Ga2Au2Te3Se (space group C2, No. 5), -2.4% biaxial strain in the (001) plane / SevenNet-l3i5 (machine-learned potential) / volume: 29.6 Å³/atom
GaAlN2 (space group P3m1) / BLYP (remark: doubtful: it includes the strain energy of another functional's geometry) / heat of formation: -0.93 eV per atom
PtIrRuV (space group Pmmm, No. 47) / PBEsol+DMFT / maximum dynamically screened moment of a d shell in the paramagnetic state: 0.139 μ_B / largest instantaneous d-electron local moment: 1.831 μ_B / m*/m_band: 1.152
LiScS2 (space group R-3m, No. 166) / r²SCAN / calculated min. direct gap: 2.816 eV
Sb2O3 (space group Fdd2, No. 43) / PBEsol (remark: without LO-TO splitting) / highest optical phonon frequency at Γ: 744 cm^-1 [measured: Sb2O3 (Pccn): highest zone-centre phonon = 683 cm⁻¹ (by Raman scattering)]
Ba4SeSH4 (space group Cmmm) / WC (remark: doubtful: it includes the strain energy of another functional's geometry) / mixing energy relative to Ba2SeH2 and Ba2SH2 in the I4/mmm structure: 3.796 meV per atom
Sc3Pd2Ni (space group P4/mmm) / HSE06 / bulk modulus K: 115 GPa
MoZrTa2P4 (space group P3m1, No. 156) / PET-MAD-S 1.6 (machine-learned potential) (remark: without LO-TO splitting) / highest optical phonon frequency at Γ: 401 cm^-1
Ga3NPSb (space group P3m1, No. 156), +0.75% shear strain between [0001] and [11-20] / PET-OMat-S (machine-learned potential) / E_strain: 0.094 meV per atom / σ_shear: 0.216 GPa
Pt3Mn6WMo2 (space group C2/m, No. 12) / PBEsol+DMFT / maximum dynamically screened moment of a d shell in the paramagnetic state: 1.140 μ_B / largest instantaneous d-electron local moment: 2.310 μ_B / m*/m_band: 2.394
Ga2Pt3Mn (space group P-3m1, No. 164) / LDA (remark: not the ground state) / net magnetic moment μ: 0.60 Bohr magnetons per atom
ScGeSbS4 (space group R3m) / HSE06 (remark: doubtful: it includes the strain energy of another functional's geometry) / heat of formation: -0.84 eV per atom
Al4AsSb3 (space group Pmm2) / optB88-vdW / calculated band gap: 0.82 eV
Al3InO6 (space group R-3, No. 148) / PET-MAD-S 1.6 (machine-learned potential) / C44: 80.55 GPa / Hill-averaged Poisson ratio: 0.254 / longitudinal sound speed in the polycrystalline material: 8.487 km s⁻¹ / vt (polycrystal): 4.877 km s⁻¹ / Debye temperature derived from elastic moduli: 747.5 K
La2CoSn (space group R3m), +1.6% biaxial strain in the (11-20) plane / PBEsol (remark: without LO-TO splitting) / highest optical phonon frequency at Γ: 191 cm^-1
CuInCa2P2 (space group P-6m2, No. 187) / PBEsol+D3 / volume: 20.2 Å³/atom